We ran SCAN+rVV10 on Pd3S5Te in Cm and found that its mean density of states in a window of roughly ±0.4 eV centred on EF is 0.293 states/eV per atom.

We ran PBEsol on Cu4Pt in C2/m (remark: doubtful: it relaxed to a cell whose proportions differ from the given one's by over 8%) and found that its compression modulus is 191 GPa.

We ran GAM on BeCdHgTe3 in Imm2 and found that its hole effective mass mh* harmonically averaged over directions is 0.120 m0.

We ran BEEF-vdW on As2STe2 in R-3m and found that its ΔEf is -0.04 eV atom⁻¹.

We ran r2SCAN on ordered Cu2Sn0.5Ge0.5S3 in Cm (remark: without LO-TO splitting) and found that its highest Γ-point phonon frequency is 378 cm-1.

When Al7Ba2Sn in P-4m2 is calculated with PBEsol, the compression modulus is 53 GPa.

We ran PBEsol+DMFT on Cr3N2 in R-3m and found that its long-time d-shell moment in the paramagnet (maximum over sites) is 0.282 Bohr magnetons, its largest instantaneous d-shell magnetic moment is 1.961 Bohr magnetons and its mass enhancement m*/m is 1.401.

When Mo4SiC2P in P-6m2 is calculated with PBEsol, the compression modulus is 242 GPa.

When Cs2H4Mg in I4/mmm (+1.2% biaxial strain parallel to (100)) is calculated with r2SCAN, the lowest optical-branch frequency at the BZ center (negative for an imaginary mode) is 60.24 cm-1, the average high-frequency dielectric constant is 3.341 and the direction-averaged n(0) is 1.828.

When CsS3Si in P-1 (uniaxial strain ε = -0.75% along [100]) is calculated with r2SCAN0, the calculated minimum direct band gap is 4.380 eV.

When K3HF2 in P-3m1 is calculated with HSE06, the conduction-band effective mass is 0.55 m0.

We ran r2SCAN+D3(BJ) on N4Y5 in R-3m and found that its ρ is 5.577 g/cm^3, its average distance from each atom to its closest neighbor is 2.375 Å, its a-axis length is 3.471 Å, its lattice parameter c is 42.84 Å and its average distance from the Y site to the atoms in its nearest-neighbour shell is 2.433 Å.

We ran PBEsol on CaO5PbZr in P-1 and found that its cell volume per atom is 14.0 Å³/atom.

When Ag2InMg3 in P4/mmm is calculated with HSE06 (remark: doubtful: it relaxed to a cell whose proportions differ from the given one's by over 8%), the mean density of states in a window of roughly ±0.2 eV centred on EF is 0.276 states/eV per atom.

When RhTeY in F-43m is calculated with SevenNet-0 (machine-learned potential), the ΔEf is -1.08 eV atom⁻¹.

When FMnTe in P3m1 is calculated with rVV10 (remark: not the ground state), the lowest optical-branch frequency at the BZ center (negative for an imaginary mode) is 104.2 cm-1.

We ran PBEsol on LaOTiY2 in P4/mmm and found that its calculated band gap is 0.00 eV.

When Ca2N3P in Cmc21 is calculated with PET-MAD-S 1.6+D3(BJ) (machine-learned potential), the compression modulus is 131 GPa.

We ran PBEsol on barium aluminum sulfide (BaAl2S4) in Cccm and found that its compression modulus is 36 GPa.

When kesterite-type CZGeSe is calculated with PBEsol, the Hill-averaged shear modulus GH is 29.46 GPa, the E_VRH is 77.47 GPa, the elastic modulus C11 is 94.50 GPa, the elastic modulus C12 is 57.54 GPa, the elastic modulus C13 is 57.60 GPa and the elastic modulus C33 is 93.60 GPa.

We ran HSE06 on FK3Te in Pm-3m and found that its cell volume per atom is 29.6 Å³/atom.

We ran PBEsol on MgPt2Si2 in C2/m and found that its cell volume per atom is 16.4 Å³/atom.

We ran r2SCAN on Si3Ti2V in Amm2 (+1.6% biaxial strain parallel to (100)) and found that its a-axis length is 3.503 Å, its cell length b is 3.804 Å, its lattice parameter c is 12.66 Å, its ρ is 4.545 g/cm^3, its average distance from each atom to its closest neighbor is 2.594 Å and its min. Ti–1NN distance is 2.586 Å.

We ran HSE06 on RbICl2 in R-3m and found that its lowest optical-branch frequency at the BZ center (negative for an imaginary mode) is 27.46 cm-1.

When Al2As4In4NSb in Pm (uniaxial strain ε = +0.5% along [100]) is calculated with HSE06, the energy difference ΔE with respect to the unstrained lattice is 0.176 meV/atom and the uniaxial stress σ (positive in tension) is 0.434 GPa.

When zinc-blende Si0.5Ge0.5 (uniaxial strain ε = +0.75% along [110]) is calculated with SevenNet-l3i5 (machine-learned potential) (remark: without LO-TO splitting), the highest Γ-point phonon frequency is 337 cm-1. Measurements on Si0.5Ge0.5 (diamond-type random alloy, Fd-3m) find a highest zone-centre phonon of 490 cm⁻¹ (film, 300 K, Raman scattering).

We ran r2SCAN on AgCu2Ir in P4/mmm (external pressure of 10 GPa) and found that its lowest optical-branch frequency at the BZ center (negative for an imaginary mode) is 100.1 cm-1.

We ran r2SCAN on Na2InYI6 in R3 (on the lattice of Na2InBiI6) and found that its calculated band gap is 2.86 eV.

When InGa2AlO6 in R-3 (+1.5% biaxial strain in the (0001) plane) is calculated with r2SCAN, the a-axis length is 5.239 Å, the lattice parameter c is 13.53 Å, the ρ is 5.844 g/cm^3, the average distance from each atom to its closest neighbor is 1.946 Å, the min. In–1NN distance is 2.183 Å and the d_max from In to its first coordination shell is 2.183 Å.

When InGa2Bi3 in I-4m2 is calculated with PBEsol, the elastic modulus C33 is 55.52 GPa, the elastic modulus C44 is 22.54 GPa, the Poisson's ratio νH in the Hill approximation is 0.309, the longitudinal wave velocity of the polycrystalline aggregate is 2.945 km/s, the transverse sound velocity vt of the polycrystalline aggregate is 1.548 km/s and the Debye temperature ΘD from the average sound velocity is 159.5 K.

We ran rev-vdW-DF2 on CuPdPt2 in P4/mmm (remark: doubtful: it includes the strain energy of another functional's geometry) and found that its E_mix (ref. Pd3Cu and Pt3Cu, both Pm-3m) is 2.547 meV/atom.

When CNbSiTi in Pmm2 is calculated with PET-MAD-S 1.6 (machine-learned potential), the compression modulus is 162 GPa.